Calculations on LiCu3S2 in P-4m2 with HSE yield a formation energy of -0.56 eV per atom.
Calculations on BiSBr in Pnma with r²SCAN+rVV10 yield a volume of 28.3 Å³ per atom. In experiments on it, the volume is 26.00 Å³/atom (diffraction).
Calculations on Al6Si4Sb in R-3c with r²SCAN, for the best-conducting or the mean polarisation yield an energy of the lowest plasmon for the best-conducting or the mean polarisation of 16.72 eV.
With GGA-PBEsol, we obtain for CeThO4 in I4_1/amd (temperature: 300) a share of the heat-carrying phonons' scattering that is by four-phonon collisions at 300 K by the Boltzmann equation in PBEsol of 4 % and a free path beyond which half of the heat is carried at 300 K by the Boltzmann equation in PBEsol of 28.4 nm.
Calculations on RbNa2Nb3O9 in Pmc2_1 with DD-r²SCANH with spin-orbit coupling yield a calculated band gap of 4.20 eV.
Calculations on AgSc2O4H in R-3m with HSE yield a calculated band gap of 4.26 eV.
Calculations on Mg2HgF6 in P-31m with r²SCAN yield a formation energy of -3.06 eV per atom.
Calculations on NaFeSe2 in C2/c with r²SCAN+rVV10 yield a volume of 23.8 Å³ per atom.
With the Bethe-Salpeter equation (on r²SCAN's bands), we obtain for ordered Rb0.25K0.75Br in Pm-3m a binding energy of the lowest singlet exciton by the Bethe-Salpeter equation of 0.931 eV, a height of the first bright exciton above the lowest singlet of 0.000 meV, a separation of the lowest singlet from the first that isn't dark of 0.000 meV, a total oscillator strength of the first bright exciton of 7.72 per nm³, a best-polarised oscillator strength of the first bright exciton of 7.7 per nm³ and a height of the lowest singlet exciton above the lowest triplet of 141.3 meV.
With GGA-PBEsol, we obtain for Mg5TlGa2 in I4/mcm a mean linear thermal expansion at 300 K in the full quasi-harmonic approximation by PBEsol of 26.5 10⁻⁶/K, a share of the other modes' expansion at 300 K that stiffening modes cancel, by PBEsol of 0.0 % and an adiabatic warming under pressure at 300 K by PBEsol of 11.0 K/GPa.
Calculations on YNiPb in Pnma with r²SCAN yield a share of sunlight that a flat surface absorbs of 50 %, a plasmonic quality −ε1/ε2 at 633 nm of 0.00, a reflectance at 633 nm of 46 %, a transmittance of daylight through a film 10 nm thick of 31 %, a contrast of the reflectance between polarisations at 633 nm of 15 points and a redness a* less yellowness b* of 0.00.
Calculations on ThRh3B2 in P6/mmm with r²SCAN (remark: the magnetic order is undecided) yield a largest atomic moment of 0.12 μB, a magnetisation of 0.04 T, a size of the spin polarisation at Fermi level of 12 % and a lead of parallel spins over the best other order of 1.2 meV per magnetic atom.
Calculations on LiMg2Zr in Fm-3m with r²SCAN yield a largest atomic moment of 0.73 μB, a magnetisation of 0.00 T, a size of the spin polarisation at Fermi level of 0.0 % and a lead of parallel spins over the best other order of -45 meV per magnetic atom.
Calculations on ZnTe in P4_2/mnm with r²SCAN+rVV10 yield a calculated band gap of 1.95 eV. Measurements on ZnTe (F-43m) find a band gap of 2.26 eV (bulk).
Calculations on CsBaSb in P-6m2 with r²SCAN+rVV10 yield a formation energy of -0.71 eV per atom.
Calculations on K2Ge4O7 in R-3m with r²SCAN yield a highest vibration at Γ, without the longitudinal shift of 1015 cm⁻¹, a frequency of the strongest infrared line of 716 cm⁻¹, a share of the strongest infrared line in the strength of all of 46 %, a strength of the strongest infrared line of 3410 km/mol per formula unit and a strength per volume of all the infrared lines of 33.42 km/mol per Å³.